Calculated properties

TiSiO4 [P-421m] / PBE (remark: without LO-TO splitting) / highest phonon wavenumber at q = 0 (without LO–TO splitting): 834 cm-1
rock-salt PbSe [Fm-3m] / PBEsol / volume per atom: 28.3 Å3/atom; vs expt.: volume = 28.45 Å³/atom (120 K, diffraction)
GeSi2Sn [R3m, no. 160], +2.4% [1-100] uniaxial strain / rSCAN / volume per atom: 24.7 Å3/atom
HfSSe [C2/m, no. 12] / PBE+D3(BJ) / volumetric mass density: 6.981 g cm⁻³ / mean distance to the closest neighbouring atom: 2.573 Å / cell length b: 3.660 Å / c: 6.321 Å / β (conventional cell): 117.2 degrees / Hf-site bond length averaged over the 6 nearest neighbours: 2.601 Å
Cu3MgPdV3 [P4mm, no. 99], -1.2% isotropic strain within the (001) plane / PBEsol / volume per atom: 13.1 Å3/atom
Cr2Cl5 [C2/c] / LDA / volume per atom: 20.3 Å3/atom
Cd2GeO6Sn [R3, no. 146] / LDA / E_f: -1.83 eV atom⁻¹
Fe3Ni4 [C2/m, no. 12] / WC / net spin moment: 1.51 μ_B/atom
HfS4Sn [P4/mmm, no. 123], at a pressure of 1 GPa / PBE / cell parameter a: 4.434 Å / c: 6.409 Å / volumetric mass density: 5.606 g cm⁻³ / mean distance to the closest neighbouring atom: 2.690 Å / S-site bond length averaged over the 9 nearest neighbours: 2.939 Å
Cr2Cu3Li8O10 [P1, no. 1] / PBE+U / largest on-site spin moment: 2.910 μB
CInZr2 MAX phase [P6_3/mmc, no. 194], +3% isotropic strain within the (0001) plane / LDA / volume per atom: 18.3 Å3/atom
NbP [I4_1md, no. 109], +1.5% isotropic strain within the (110) plane / PBE / volume per atom: 16.4 Å3/atom